Sc₃Rb₂KTe₆ (Cm, no. 8) by LDA (remark: doubtful) -> hole mass (harmonic mean over directions) 0.293 m_e
Sn₂Pd (Fm-3m, no. 225), -3% uniaxial strain parallel to [001] by r2SCAN (remark: doubtful) -> energy relative to the unstrained cell 3.430 meV/atom
CdCN₂ (R-3m, no. 166) by HSE06 -> calculated band gap 3.63 eV
AlIr₇ (Fm-3m, no. 225) by PET-MAD-S 1.6 (machine-learned potential) -> formation energy -0.20 eV/atom
CuSr₂O₃ (Immm, no. 71), ε = +2% along [001], all other strain components zero by PBEsol -> density of states within about 0.2 eV of the Fermi level 0.121 states/eV per atom, energy relative to the unstrained cell 3.756 meV/atom, uniaxial stress, positive in tension 4.065 GPa
Ca₄N₂ClI (R-3m, no. 166), (11-20) biaxial strain, ε = -1.2% by SevenNet-l3i5 (machine-learned potential) -> volume 20.9 Å³/atom
InZnCa (C2/m, no. 12) by HSE06 -> volume 24.3 Å³/atom
Al₂CaS₄ (Cccm, no. 66) by PET-OMAD-S (machine-learned potential) -> formation energy -1.43 eV/atom
Sn₂S₂SeTe (P3m1, no. 156), -1% uniaxial strain parallel to [1-100] by r²SCAN+D3(BJ) -> density of states within about 0.2 eV of the Fermi level 0.186 states/eV per atom, energy relative to the unstrained cell 0.593 meV/atom, uniaxial stress, positive in tension -0.816 GPa
W₃Ta₂HfC₆ (P4mm, no. 99), using the HfTa₂Nb₃C₆ cell parameters by HSE06 -> calculated band gap 0.00 eV
PbGe₄ (R3m, no. 160), using the SnGe₄ cell parameters by PBEsol -> density of states within about 0.2 eV of the Fermi level 0.113 states/eV per atom
SnMgPb₂Te₄ (R3m, no. 160), (11-20) biaxial strain, ε = -2% by optB86b-vdW -> calculated smallest direct gap 0.486 eV
Ca₂BaSiO₅ (P-42m, no. 111) by PBEsol -> static dielectric constant 35.4
AlCuIr₂ (Fm-3m, no. 225) by PET-OMat-S (machine-learned potential) -> volume 13.5 Å³/atom
Bf-TiB by LDA -> volume 10.2 Å³/atom [measured: TiB (Pnma): volume = 10.67 Å³/atom (diffraction)]
Zn₂CdSTe₂ (I-4m2, no. 119), +1.5% uniaxial strain parallel to [001] by vdW-DF-C09 -> lowest optical phonon at the zone centre (negative if imaginary) 20.78 cm⁻¹
TlRb₂NaCl₆ (R-3, no. 148) by r2SCAN -> static dielectric constant 9.4
CuCo₂Nb (Fm-3m, no. 225), using the NbCo₂Al cell parameters by LDA -> density of states within about 0.2 eV of the Fermi level 0.448 states/eV per atom, mean Fermi velocity 3.217 10⁵ m/s, largest spin moment on one atom 0.000 μB
Pd₂WTi₃ (Cmmm, no. 65), pressurized to 1.5 GPa by r2SCAN -> volume 15.5 Å³/atom
NbHfCo₄Si₄ (Cmmm, no. 65), using the Co₄HfZrSi₄ cell parameters by PBEsol -> resistivity at 300 K 18.3 μΩ cm
LuCaNaH₆ (P-6, no. 174) by LDA -> calculated smallest direct gap 3.373 eV
Ga3BP3As (Amm2) by PBEsol -> formation energy -0.24 eV/atom
Sr₄Br₃Cl₅ (Pm, no. 6) by r²SCAN+D3(BJ) -> energy of mixing from SrBr2 and SrCl2 in the Pnma structure 9.917 meV/atom
ZnCuRu (P4/nmm, no. 129), using the RuCuAl cell parameters by LDA -> density of states within about 0.2 eV of the Fermi level 0.300 states/eV per atom
Ga₅P₂As₂Sb (Imm2, no. 44), using the Al₅P₂As₂Sb cell parameters by HSE06 -> calculated band gap 1.26 eV
RhAsSe (P2₁3, no. 198), pressurized to 5 GPa by PBEsol -> calculated smallest direct gap 1.367 eV
Zn₂PdBa (R3m, no. 160) by HSE06 -> calculated band gap 0.00 eV
K3NaO2 (P-4m2) by r2SCAN -> formation energy -1.19 eV/atom
W3VCN (Imm2), +3% biaxial strain in the (010) plane, other dimensions held by r²SCAN-L -> calculated band gap 0.00 eV
Al₆P₅As (P-4m2, no. 115), ε = +1.6% along [001], all other strain components zero by GFN1-xTB (tight binding) -> energy relative to the unstrained cell 1.733 meV/atom, uniaxial stress, positive in tension 1.561 GPa
In3AlPAs3 (Pmm2), at 2 GPa by r2SCAN -> lattice constant a 4.153 Å, lattice constant b 4.167 Å, lattice constant c 11.79 Å, density 5.104 g/cm³, mean distance to the nearest neighbour 2.527 Å
Ga2Ge2O7 (C2/m) by SevenNet-0 (machine-learned potential) -> volume 11.7 Å³/atom